{"formula": "CdGeH3F3", "sg": "Pmmm", "xc": "PBE", "density of states within about 0.2 eV of the Fermi level [states/eV per atom]": 0.100}
{"formula": "wurtzite ZnS", "sg": "P63mc", "xc": "r2SCAN", "volume [Å³/atom]": 19.6, "measured": "volume 19.81 Å³/atom (diffraction)"}
{"formula": "Ni4AgAuSn2", "sg": "P4/mmm", "case": "(001) plane strained biaxially by -0.75%", "xc": "PBE", "volume [Å³/atom]": 14.9}
{"formula": "IrCuAl2", "sg": "P4/mmm", "xc": "r2SCAN", "density of states within about 0.2 eV of the Fermi level [states/eV per atom]": 0.269}